{"formula": "B2 NiMn", "sg": "Pm-3m", "observed": "volume = 13.23 Å³/atom (diffraction)", "xc": "MACE-MPA-0 (machine-learned potential)", "average volume per atom [Å³/atom]": 12.6}
{"formula": "MgSrS2O8", "sg": "P-3m1, trigonal", "xc": "HSE06", "formation enthalpy [eV per atom]": -2.17}
{"formula": "ordered ZnGa0.5Al0.5", "sg": "C2/m, monoclinic", "xc": "rMS-RPBEl", "formation enthalpy [eV per atom]": 0.02}
{"formula": "GaTaTiC", "sg": "P-3m1, trigonal", "xc": "r2SCAN", "calculated electronic band gap [eV]": 0.00}